Simulation summary

Within PET-OMAD-S+D3(BJ) (machine-learned potential), a sheet of YBi2SbS6 (space group Cm) (1 layer) is found to have a cleaving energy of 0.52 J m⁻².
A (010)-oriented surface of Al3GaP4 (space group Cm) (7.7 Å thick layer) was studied in PBE (remark: doubtful: it includes the strain energy of another functional's geometry), where its surface energy γ equals 0.76 J m⁻².
AlGa3N4 (space group P-43m) was studied in PBEsol+D3(BJ)-ATM, where its static dielectric constant equals 9.7.
As measured, HGaO2 (Pnma) has a formation enthalpy of -705.1 kJ/mol (powder, from solubility measurements and heat-capacity entropy). alpha-HGaO2 (space group Pnma) was studied in LDA (remark: doubtful: it includes the strain energy of another functional's geometry), where its enthalpy of formation equals -1.90 eV atom⁻¹.
A (100)-oriented surface of PtNiAl2 (space group I4/mmm) (8.3 Å thick layer) was studied in PBEsol, where its surface energy γ equals 1.50 J m⁻².
A neutral tellurium monovacancy (site 3 of 3) in monoclinic NbTe2 (space group C2/m) (supercell of 27 atoms, under niobium-rich conditions) was studied in PET-OMAD-S (machine-learned potential), where its E_f equals 1.88 eV.
Be2CdZnTe2Se2 (space group Cm) was studied in revPBE+D3, where its enthalpy of formation equals -0.39 eV atom⁻¹.
A sheet of ZrSnS4 (space group P2/m) (3 layers thick) was studied in r2SCANh, where its electron affinity χ equals 6.25 eV.
Zinc replacing aluminum (site 1 of 3) in GaAl3B2As6 (space group Cm) (1/9 substitution) was studied in PBEsol, where its calculated largest energy gap near the Fermi level equals 0.502 eV and its calculated energy of the lowest unoccupied state relative to the highest occupied state equals 0.000 eV.
Measurements on BaTa2O6 (orthorhombic) find a band gap of 4.1 eV. Within HSE06@PBE, BaTa2O6 (space group Pbam) is found to have a calculated bandgap of 4.72 eV.
The (11-20) surface of Al2AsSb (space group P3m1) (12.5 Å film) was studied in HSE06, where its VBM depth below vacuum equals 5.31 eV.
Within rSCAN, a (0001)-oriented surface of 4H-Ge (6.7 Å film with H-terminated surfaces) (remark: doubtful: it includes the strain energy of another functional's geometry) is found to have a surface formation energy with respect to the bulk and H2 molecules of 0.260 J m⁻².
Within PBE, Cu2GaAlO4 (space group P-6m2) is found to have an enthalpy of formation of -1.69 eV atom⁻¹.
Ti2HfVO8 (space group Pm) was studied in revTPSS (remark: doubtful: it includes the strain energy of another functional's geometry), where its enthalpy of mixing ΔH_mix from the Pmn21 end members TiVO4 and TiHfO4 equals 4.165 meV/atom.
Within PBE, a (001) film of Cu2Sb (about 12 Å thick) is found to have a unit-cell edge length a of 4.024 Å, a nearest-neighbor distance averaged over all atoms of 2.615 Å and a thickness excluding van der Waals radii of 10.13 Å.
Within PBE+D3(BJ), MgZnBr4 (space group C2/m) is found to have a lowest optical phonon frequency at Γ (imaginary shown as negative) of 70.33 cm^-1.
A (100)-oriented surface of Ti2SiGe (space group C2/m) (8.7 Å thick layer) was studied in PBEsol, where its vacuum work function equals 3.79 eV.
Within rigid-ion Morse (force field), the (001) surface of Mg3Zn2O5 (space group Immm) (22.7 Å film) is found to have a surface energy γ of 1.96 J m⁻².
Within r2SCAN, InGa2AlAs3N (space group Cm) is found to have an enthalpy of formation of -0.39 eV atom⁻¹.
Within RPBE, LaLuO2Cl2 (space group Imma) is found to have an enthalpy of formation of -3.13 eV atom⁻¹.
A neutral Sc vacancy (site 1 of 2) in Sc2AlN3 (space group P21/m) (24-atom cell) was studied in LDA (remark: doubtful), where its net magnetic moment of the simulation cell (spin only) equals 0.178 μB and its max. atomic spin moment ms equals 0.032 μB.
When PbS (Fm-3m) is measured, the formation enthalpy is -100.4 kJ/mol (298 K). PbS (space group P63mc) was studied in PET-OMAD-S (machine-learned potential), where its enthalpy of formation equals -0.50 eV atom⁻¹.
The (110) surface of 3C-SiC (space group F-43m) (7.7 Å film, hydrogen-capped) was studied in LDA, where its surface formation energy with respect to the bulk and H2 molecules equals -0.234 J m⁻².
Within LDA, a neutral zinc monovacancy (site 2 of 4) in MgZn2O3 (space group Cm) (calculated in a cell of 24 atoms) is found to have an average nearest-neighbor outward relaxation at the defect site of 0.143 Å and a greatest distance moved by any host atom of 0.172 Å.